compound	symmetry	system	theory	result	experimental value
Ni	-	-	DFT-r2SCAN	V/N 10.5 Å3/atom	volume = 10.94 Å³/atom (diffraction)
C6Cl2N2S4	P21/c	at 4 GPa	GAM	electron effective mass m* 1.07 m_0	-